Simulation summary

1. TaBiPb2O6 (space group No. 25): PBE0@PBE calculated energy gap 3.0 eV
2. tetragonal TiPbO3, uniaxial strain ε = +3.6% along [001]: PBE E(ε) − E(0) 1.769 meV per atom, uniaxial stress σ (positive in tension) 1.150 GPa
3. Sn2TiS5Se (space group No. 156), uniaxial strain ε = +0.75% along [0001]: MACE-MPA-0+D3(BJ) (machine-learned potential) average volume per atom 22 Å³/atom
4. SiSn (space group No. 186): r²SCAN (remark: without LO-TO splitting) highest Γ-point phonon frequency 349 1/cm
5. MoFeSn (space group P63/mmc), -3% biaxial strain in the (0001) plane: SCAN density of states within about 0.2 eV of the Fermi energy 0.492 states/eV per atom, highest spin moment of any atom 2.537 Bohr magnetons
6. AlGa4InP6 (space group No. 156): PBEsol hole effective mass mh* harmonically averaged over directions 0.321 m_e
7. Cd4PbS4Se (space group No. 119): LDA (remark: doubtful) hole effective mass mh* harmonically averaged over directions 1.424 m_e
8. Ga3In5Se5S3 (space group No. 6): PBE+D3 hole effective mass mh* harmonically averaged over directions 0.170 m_e
9. CdPbSe2 (space group No. 187): SCAN (remark: doubtful: it includes the strain energy of another functional's geometry) enthalpy of formation -0.4 eV per atom
10. α-Sn: r²SCAN average volume per atom 35 Å³/atom [experimental value: volume = 34.19 Å³/atom (diffraction)]
11. GeBi2Se2Te2 (space group Imm2): PBE (remark: doubtful: it includes the strain energy of another functional's geometry) enthalpy of formation -0.1 eV per atom
12. VTaO5 (space group No. 6): PBEsol average volume per atom 12 Å³/atom [experimental value: VTaO5 (Pnma): volume = 16.19 Å³/atom (diffraction)]
13. SnSi4Ge5 (space group No. 8): PBEsol unit-cell edge length a 20.79 angstrom, lattice parameter b 3.992 angstrom, c 5.650 angstrom, density 4.371 g/cm3, ⟨dNN⟩ 2.411 angstrom, lattice angle β of the conventional cell 105.7 deg
14. Ge9Si (space group No. 160), (0001)-plane biaxial strain: -3.6%: PBE+D3 average volume per atom 22 Å³/atom
15. CuCdCl4 (space group No. 82): MACE-MPA-0 (machine-learned potential) enthalpy of formation -0.9 eV per atom
16. Al8Co2TaTi (space group No. 44), (001)-plane biaxial strain: +1%: PBEsol longest Ti–neighbour distance in the first coordination sphere 3.064 angstrom, ε⊥ (normal to the (001) plane) -0.803 %
17. ZnMgO2 (space group No. 156), at 16 GPa: PBEsol (remark: without LO-TO splitting) highest Γ-point phonon frequency 592 1/cm
18. AlIn3P4 (space group P-43m): PBEsol bulk modulus B0 71 GPa
19. TaCrAgO5 (space group No. 15): PBE+U calculated band gap on the k-point mesh, which may exceed the true gap (0 if below 0.1 eV) 0.88 eV
20. GaS, two-dimensional (2D) nanosheet, uniaxially strained in-plane by -1.5%, normal to a shortest lattice vector: PET-OMAD-S+D3(BJ) (machine-learned potential) E(ε) − E(0) 1.644 meV per atom, in-plane uniaxial stress (+ tensile, − compressive) -1.267 N/m
21. Sn2LaKS6 (space group No. 123): PET-OMAD-S (machine-learned potential) enthalpy of formation -0.8 eV per atom
22. SnZnCdO4 (space group No. 74): LDA enthalpy of formation -1.7 eV per atom
23. Zn2CdS3 (space group No. 119): PBE unit-cell edge length a 3.949 angstrom, c 16.96 angstrom, density 4.261 g/cm3, ⟨dNN⟩ 2.401 angstrom, shortest Zn nearest-neighbour distance 2.372 angstrom, longest Zn–neighbour distance in the first coordination sphere 2.377 angstrom
24. alpha-cristobalite SiO2 (space group P41212): PBE total-energy difference E − E_C2221 -0.49 meV per atom
25. Sn2Ge2SSe3 (space group No. 6), [001]–[100] shear strain: +0.75%: B3LYP calculated minimum vertical band gap 2.038 eV
26. GaInMn3O6 (space group No. 8): r²SCAN highest spin moment of any atom 4.440 Bohr magnetons
27. TaAlSr2O6 (space group No. 123), (001)-plane biaxial strain: -2%: PBEsol ε⊥ (normal to the (001) plane) 1.471 %
28. Ti3ZrSe8 (space group No. 21): r²SCAN density of states within about 0.4 eV of the Fermi energy 0.275 states/eV per atom
29. Sc2Nb2AuAg (space group P-1), C2/m order: PET-OMat-S (machine-learned potential) relative energy vs. Cm ordering -3.520 meV per atom
30. WSnO5 (space group No. 6), at 4 GPa: PBE unit-cell edge length a 3.774 angstrom, lattice parameter b 3.771 angstrom, c 6.641 angstrom, density 6.750 g/cm3, ⟨dNN⟩ 1.906 angstrom, shortest O nearest-neighbour distance 1.807 angstrom
31. Sn2Si3C2Ge3 (space group No. 160), (0001)-plane biaxial strain: -2.4%: PBEsol ε⊥ (normal to the (0001) plane) 1.806 %
32. Al5GaN3P3 (space group No. 8): PBE0@PBE calculated energy gap 1.7 eV